Calculations on Zr3HfO8 (space group P-4m2, no. 115) with DFT (PBEsol) yield a volume of 11.0 Å³ per atom. With rVV10, we obtain for CrNbSe4 (space group P-6m2, no. 187) (remark: doubtful) an elastic constant C33 of 51.71 GPa, an elastic constant C44 of 8.61 GPa and a Poisson's ratio (Hill average) of 0.290. With HSEsol, we obtain for CdIn2Se4 (space group Ama2, no. 40) a calculated band gap of 1.24 eV. Experimentally, CdIn2Se4 (α, P-42m) has a band gap of 1.55 eV (indirect, photoconductivity). Calculations on a sheet of SnZrF6 (-0.5% biaxial strain in its plane) with DFT (PBE) yield a calculated band gap of 4.91 eV. With rVV10, we obtain for PbBi2S2Te2 (space group R-3m) a bulk modulus of 38 GPa. Calculations on Co2Pd3GeSb (space group Fd-3m, no. 227) with DFT (PBE) yield a largest spin moment on one atom of 1.210 μB. With rSCAN, we obtain for VTa2NbO8 (space group Cmmm, no. 65) (-2% biaxial strain parallel to (010)) a magnetic moment of 0.28 μB per atom. Calculations on NaCrWS4 (space group P2/m, no. 10) with DFT (PBE) yield a magnetic moment of 0.24 μB per atom. With DFT (PBEsol), we obtain for Ti4Cu5Ni (space group P4/mmm, no. 123) a volume of 13.4 Å³ per atom. Calculations on AuCoSnF7 (space group Cmcm, no. 63) with PBE+U yield a lattice constant a of 6.601 Å, a lattice constant b of 10.47 Å and a lattice constant c of 8.103 Å. With r2SCAN meta-GGA, we obtain for HfZrS4 (space group R-3m) (remark: doubtful: the k-points may have missed a band edge, or a crossing of bands) a calculated smallest direct gap of 0.447 eV. Calculations on Si2SSe3 (space group C2, no. 5) with HSE06@PBE yield a calculated smallest direct gap of 3.390 eV. With PBE0, we obtain for Cd4SSe2Te (space group P3m1, no. 156) a calculated smallest direct gap of 1.607 eV. With DFT-LDA, we obtain for cristobalite-type BAsO4 a calculated band gap of 4.92 eV. Calculations on ZrN (space group P6_3/mmc, no. 194) (P-3m1 starting geometry) with PET-OMat-S (machine-learned potential) yield a volume of 12.1 Å³ per atom. Experiment gives ZrN (Fm-3m) a volume of 11.99 Å³/atom (diffraction). With PET-OMat-S (machine-learned potential), we obtain for CdZnTe2 (space group R3m, no. 160) (+2% biaxial strain in (0001), no Poisson relaxation) an energy relative to the unstrained cell of 6.840 meV/atom and a mean in-plane stress, positive in tension of 1.591 GPa.